{"formula": "YNbO4", "sg": "P2/c", "xc": "HSE06@PBE", "computed minimum direct energy gap [eV]": 5.808, "observed": "YNbO4 (C2/c): optical gap 4.4 eV (at an unstated temperature, from Tauc plots of transmittance, on a single crystal)"}
{"formula": "ZnCdS2", "sg": "P3m1", "case": "(11-20) facet, 5.9 Å slab", "xc": "HSE06@PBE", "computed minimum direct energy gap [eV]": 3.332}
{"formula": "NaCuCl2", "sg": "P3m1", "case": "(11-20) surface, 4.1 Å film", "xc": "r²SCAN+D3(BJ)", "computed minimum direct energy gap [eV]": 2.476}
{"formula": "In2SeS", "sg": "Cm", "case": "2D sheet, 2 layers thick", "xc": "HSE06@PBE", "computed minimum direct energy gap [eV]": 1.943}